At the PBEsol level, a (110) slab of Y₄RuCu₃ (about 7 Å thick, with Ni for the outermost Cu) shows an average DOS within approximately ±0.2 eV of the Fermi level of 0.838 states/eV per atom.

At the r²SCAN level, a neutral Co-on-Ru antisite (site 2 of 3) in Sc6Ru5Co (Immm) (24-atom cell) shows an average nearest-neighbor outward relaxation at the defect site of -0.006 angstrom and a largest host-atom relaxation distance of 0.019 angstrom.

At the DD-r²SCANH level, ordered InCl₀.₂₅I₀.₇₅ (Cmmm) shows a calculated maximum gap around the Fermi energy of 2.067 eV and a calculated ε(lowest unoccupied) − ε(highest occupied) of 2.067 eV.

At the PBEsol level, PtAu₂Zn (P4mm) shows a bulk modulus B0 of 182 GPa.

According to r²SCAN, the point defect Ir(Ru) in RuCo₂NiAl₄ (C2) (1 in 4) has a maximum local spin moment of 0.873 μB.

At the PBEsol level, the point defect Pd(Zn) in Y₅Zn₂Bi (I4/mcm) (1 in 8) shows an average DOS within approximately ±0.4 eV of the Fermi level of 0.940 states/eV per atom.

According to HISS, TiRu2Si (Fm-3m) has a calculated band-gap energy of 1.04 eV. Experiment gives it a band gap of 0.24 eV (polycrystal).

At the r²SCAN level, CaRh₂Al₂ (P4/nmm) shows a volume of 18.0 A^3/atom.

According to EAM (force field), PtNi₂Cu₅ (I4/mmm) has a Voigt–Reuss–Hill shear modulus of 63.99 GPa, a Young's modulus (Voigt–Reuss–Hill average) of 169.1 GPa, a single-crystal elastic constant C11 of 206.9 GPa, a single-crystal elastic constant C12 of 138.7 GPa, a single-crystal elastic constant C13 of 132.2 GPa and a single-crystal elastic constant C33 of 199.6 GPa.

According to r²SCAN, the neutral point defect V(Se) (site 1 of 2) in a sheet of ReSeTe (36-atom cell) has an ionization potential (IP) of 4.80 eV.

According to PBEsol, the TiMo (100) surface (Pmmn) (4.4 Å film) has an average DOS within approximately ±0.2 eV of the Fermi level of 1.500 states/eV per atom.

At the PBEsol level, the point defect Cd(Ta) in A15 Ta₃Sn (1 in 24) shows a substitution energy of 0.97 eV.

According to rev-vdW-DF2, the neutral point defect V(La) in LaNi₂Al₃ (P6/mmm) (36-atom cell) has an average DOS within approximately ±0.4 eV of the Fermi level of 0.673 states/eV per atom.

According to r²SCAN+SOC, the Ba₂SrMg (110) surface (P4mm) (15.0 Å film) has a work function of 2.48 eV.

According to r²SCAN+rVV10, MnPt2Cu5 (Pbam) has an average DOS within approximately ±0.4 eV of the Fermi level of 0.298 states/eV per atom and a maximum local spin moment of 4.071 μB.

At the PBEsol level, a substitutional vanadium impurity at the tantalum site (15-fold site) in Ta₄Cr₃ (Cmmm) (1 in 16) shows a substitution energy of 0.60 eV.

According to r²SCAN, Nb6Cr2Sn (Imm2) has a mass density of 8.527 g/cm^3, an average nearest-neighbor distance ⟨dNN⟩ of 2.685 angstrom, a unit-cell edge length a of 3.246 angstrom, a lattice constant b of 9.589 angstrom, a c of 9.762 angstrom and an avg. distance from Nb to its 14 NNs of 2.988 angstrom.

According to r²SCAN, elpasolite Cs₂NaYCl₆ has a unit-cell edge length a of 10.75 angstrom. In experiments on it, a = 10.732 Å (X-ray powder diffraction).

At the HISS level, the Ag₄CuZn₅ (101) surface (P4/mmm) (11.5 Å film) shows a calculated band-gap energy of 0.00 eV.

According to r²SCAN, CsAgO (I4/mmm) has a bulk modulus B0 of 25 GPa.

According to PBEsol+DMFT, Co4NiCu (R3) has a largest long-lived d-shell local moment in the paramagnetic state of 1.043 μB and a largest unscreened (instantaneous) d-shell local moment of 1.670 μB.

According to r²SCAN, a neutral Mg vacancy in Mg2PtPd (Cmmm) (32-atom cell) has an average nearest-neighbor outward relaxation at the defect site of -0.041 angstrom and a largest host-atom relaxation distance of 0.101 angstrom.

At the HLE17 level, the point defect Zr(Hf) in HfPt₂S₆ (R3̄) (1 in 4) shows a calculated maximum gap around the Fermi energy of 1.514 eV and a calculated ε(lowest unoccupied) − ε(highest occupied) of 1.514 eV.

According to HSE06, Sn substituting for Te (4-fold site) in Ga2Te5 (I4/m) (1 in 20) has a calculated maximum gap around the Fermi energy of 1.437 eV and a calculated ε(lowest unoccupied) − ε(highest occupied) of 1.437 eV. Experiment gives Ga2Te5 (I4/m) a smallest direct gap of 1.36 eV (film, optical absorption corrected for scattering).